DFT results

According to r²SCAN's bands fitted to HSE06's (with spin-orbit coupling), cubic Lu4C3 in I-43d (temperature: 600, bands: hse06, carriers: electrons, doping: 19) has an E_CBM − E_VBM of the bands used (HSE06+SOC) of 1.26 eV.
According to r²SCAN, rhombohedral Bi2TeF4 in R-3m has a high-frequency dielectric constant of 8.21, a lowest optical phonon frequency of -84 cm^-1 and a highest optical phonon frequency for q → 0 including the nonanalytic term of 413 cm^-1.
At the HSE06 level, rhombohedral SnCO3 (tin(II) carbonate) in R3m shows a theoretical band gap of 4.2 eV.
At the r²SCAN with independent particles and r²SCAN's gap level, monoclinic MgNiP2 in P2_1/c shows a high-frequency dielectric constant ε∞ in the independent-particle approximation of 19.86 and a spread of the absorption onset energy E_onset between polarisations of 0.33 eV.
According to r²SCAN+rVV10, harmonic, orthorhombic ZnBe2Br6 in Pmm2 has a r2SCAN wavenumber of the lowest Γ-point optical phonon (negative when imaginary) of 35 cm^-1, a highest zone-centre mode frequency from r²SCAN, neglecting LO–TO splitting of 559 cm^-1, a lowest cell-doubling phonon frequency (r2SCAN, negative if imaginary) of 16 cm^-1, a r²SCAN minimum phonon frequency (negative if imaginary, otherwise set to 0) of 0 cm^-1, a maximum phonon energy ħω_max (r²SCAN) of 585 cm^-1 and an average phonon frequency ⟨ω⟩ calculated with r2SCAN of 195 cm^-1.
According to r²SCAN, rhombohedral Ca3WO6 (tricalcium tungstate) in R3 has a volume per atom of 13 A^3/atom. In experiments on Ca3WO6 (P21/c), the volume is 12.91 Å³/atom (diffraction).
According to a calculation of effective masses (r²SCAN on HSE06's structure, without spin-orbit coupling), orthorhombic Na2Ca3AuSb3 in Imm2 has a smallest principal effective mass of holes of 0.50 m0, a hole effective mass in the heaviest direction of 7.85 m0, a VB1–VB2 splitting at the VBM of 0.12 eV, a minimum interband spacing to the next-higher band over near-edge electron states of 0.44 eV, a minimum splitting between the top two valence bands near the VBM of 0.03 eV and a r2SCAN mean effective mass m* of the heavier carrier type of 1.23 m0.
At the r²SCAN+rVV10 level, orthorhombic Sr2AgBiSe4 in Cmmm (remark: without LO-TO splitting) shows a highest phonon wavenumber at q = 0 (without LO–TO splitting) of 184 cm^-1.